Computed values

compound  symmetry  case  functional  result  experiment
tetragonal ScIr3  P4/mmm, No. 123  -  r2SCAN  modulus of elasticity in shear 142 GPa; Young's modulus E 361 GPa  -
HP-bismuth sesquioxide  P31c, No. 159  -  r²SCAN with spin-orbit coupling  VBM spin splitting (r2SCAN) 3 meV; r2SCAN Rashba coefficient α_R at the valence band maximum 0.06 eV Å; uniaxial share of the spin texture around the valence band maximum, calculated with r2SCAN 50 %; r²SCAN-calculated overall uniaxial share of spin polarisation at the valence band edge 50 %; r2SCAN spin splitting at the conduction band minimum 7 meV  -
rhombohedral CaBi2Se2S2  R-3m, No. 166  -  r2SCAN  calculated energy band gap 1.38 eV  -
monoclinic LuSiF7  P2_1, No. 4  -  r2SCAN  ρ_calc 5.18 g/cm^3; energy above the lowest-energy combination of other phases 12 meV per atom; cohesive energy 5.53 eV per atom  -
orthorhombic NbBeB4  Cmmm, No. 65  -  r2SCAN  volume 8.1 Å3/atom  -
Lu4W3Mo3O24  P1  -  r2SCAN  calculated energy band gap 3.70 eV  -
tetragonal barium bismuth oxide  I4/m, No. 87  -  r²SCAN+rVV10  net magnetic moment μ 0.00 μB/atom  -
orthorhombic ordered W0.5Mo0.5O3  Pmc2_1, No. 26  compare: mixture  RPBE  GGA-RPBE energy gap 1.56 eV  -
tetragonal Ba2CoO3I  P4/nmm, No. 129  -  r²SCAN+U+rVV10  net magnetic moment μ 0.29 μB/atom  -
cubic LiTiNiAl  F-43m, No. 216  -  r2SCAN  E_f -0.48 eV per atom  -
orthorhombic BaCu2O3  Cmmm, No. 65  -  r2SCAN  ρ_calc 5.79 g/cm^3; energy above the lowest-energy combination of other phases 11 meV per atom; cohesive energy 4.55 eV per atom  -
trigonal KGdBe2Ge2  P-3m1, No. 164  -  r2SCAN  volume 21.4 Å3/atom  -
orthorhombic K2CdO2  Pbcn, No. 60  -  HSE06  calculated energy band gap 2.73 eV  -
Cs3CdBrCl4  I4/mcm  -  r²SCAN+rVV10  calculated direct band gap 3.90 eV  -
rhombohedral Sr2Ni3Te2O12  R3, No. 146  -  r2SCAN  volume 13.4 Å3/atom  -
rhombohedral cesium dichloroiodate  R-3m, No. 166  -  PBE  volume 39.1 Å3/atom  volume = 35.27 Å³/atom (diffraction)